Simulation summary

CHGNet 0.3.0 (machine-learned potential) predicts that tungsten digermanide (I4/mmm) (+1% biaxial strain in the (100) plane) has an atomic volume of 15.6 A^3/atom.

PBEsol gives In3As2Sb (I-4m2) an atomic volume of 30.3 A^3/atom.

GFN1-xTB (tight binding) gives fluorite titanium(IV) oxide (at 7.5 GPa) an atomic volume of 8.6 A^3/atom. Measurements on TiO2 (P42/mnm) at ambient pressure find a volume of 10.39 Å³/atom (diffraction).

PBE+D3(BJ) predicts that ordered HgS0.25Se0.25Te0.5 (Pm) has an atomic volume of 31.8 A^3/atom.

rev-vdW-DF2 predicts that CaF2-type cobalt disilicide (-0.8% biaxial strain in the (001) plane) has an atomic volume of 12.7 A^3/atom. In the lab, unstrained CoSi2 (Fm-3m) shows a volume of 12.87 Å³/atom (diffraction).

GFN1-xTB (tight binding) predicts that hcp titanium (+3% uniaxial strain along [11-20]) has an atomic volume of 18.5 A^3/atom. Experimentally, unstrained Ti (P63/mmc) has a volume of 17.64 Å³/atom (diffraction).

r2SCAN predicts that α-tungsten monoboride (I4_1/amd) (-3% uniaxial strain along [001]) has an atomic volume of 10.2 A^3/atom. Experiment gives unstrained WB (I41/amd) a volume of 10.27 Å³/atom (diffraction).

r²SCAN+rVV10 gives Ga2NBr (P-6m2) an atomic volume of 21.1 A^3/atom.

MACE-MPA-0 (machine-learned potential) predicts that SiAs2O7 (P63/m) has an atomic volume of 13.6 A^3/atom.

PET-MAD-S 1.6 (machine-learned potential) gives ordered K0.5Li0.5NbO3 (C2) an atomic volume of 13.8 A^3/atom.

r2SCAN predicts that Ni3Ag2CuSn2 (Pmm2) (+3% biaxial strain in the (001) plane) has an atomic volume of 14.8 A^3/atom.

PET-MAD-S 1.6 (machine-learned potential) predicts that TaNbC2 (C2/m) (R-3m order) has an atomic volume of 11.2 A^3/atom.

PBE+U predicts that Pb2CoVO6 (C2/m) has an atomic volume of 12.2 A^3/atom.

LDA predicts that rocksalt tin antimonide (+1% uniaxial strain along [111]) has an atomic volume of 27.6 A^3/atom. Experiment gives unstrained SnSb (Fm-3m) a volume of 28.79 Å³/atom (diffraction).

PBE gives CoNiGeSi (P2_1) (-1.6% biaxial strain in the (001) plane) an atomic volume of 11.8 A^3/atom.

r2SCAN predicts that NaGa4 (I4/mmm) (+1% uniaxial strain along [001]) has an atomic volume of 19.9 A^3/atom. When unstrained NaGa4 (I4/mmm) is measured, the volume is 20.17 Å³/atom (diffraction).

PBE+D3(BJ) gives ordered TiS0.4Se1.6 (P-3m1) an atomic volume of 19.9 A^3/atom.

PET-OMAD-S (machine-learned potential) gives ilmenite AgSbO3 (R-3) an atomic volume of 13.7 A^3/atom. In experiments on AgSbO3 (Fd-3m), the volume is 13.44 Å³/atom (298 K, diffraction).

PBEsol gives TiNb2CN2 (Imm2) an atomic volume of 10.3 A^3/atom.

MACE-MPA-0 (machine-learned potential) predicts that AlCNi3 (Pm-3m) (-2.25% biaxial strain in the (001) plane) has an atomic volume of 10.4 A^3/atom.

MACE-MPA-0 (machine-learned potential) gives Ba3Sn2Te7 (I4/mmm) (at 2 GPa) an atomic volume of 36.3 A^3/atom.

r2SCAN predicts that indium metal (I4_1/amd) has an atomic volume of 27.5 A^3/atom. As measured, In (I4/mmm) has a volume of 26.02 Å³/atom (diffraction).

PBE predicts that ordered In0.5Al0.5P0.5Sb0.5 (P3m1) (-3% biaxial strain in the (11-20) plane) has an atomic volume of 27.0 A^3/atom.

PBE predicts that Sm4Co4Al3Sn (P6_3mc) has an atomic volume of 19.7 A^3/atom.

MACE-MPA-0 (machine-learned potential) gives PdPb2 (I4/mcm) (at 0.5 GPa) an atomic volume of 24.1 A^3/atom. When PdPb2 (I4/mcm) at ambient pressure is measured, the volume is 22.95 Å³/atom (diffraction).

r2SCAN predicts that Al2B3N3P2 (Cm) has an atomic volume of 10.1 A^3/atom.

LDA predicts that Mg2BeZnTe4 (R3m) has an atomic volume of 28.6 A^3/atom.

PBEsol gives GaSc2B3Sb6 (P3m1) an atomic volume of 22.3 A^3/atom.

PBEsol predicts that ordered Hf0.25Zr0.5Ti0.25N (Pmm2) (+1.5% biaxial strain in the (001) plane) has an atomic volume of 11.3 A^3/atom.

PBE predicts that titanium orthosilicate (C2) has an atomic volume of 21.1 A^3/atom.

PET-OMat-S (machine-learned potential) gives 3R-copper(I) aluminate an atomic volume of 10.2 A^3/atom. When CuAlO2 (R-3m) is measured, the volume is 10.04 Å³/atom (diffraction).

r2SCAN gives CsInMo2O8 (P-3m1) an atomic volume of 20.2 A^3/atom.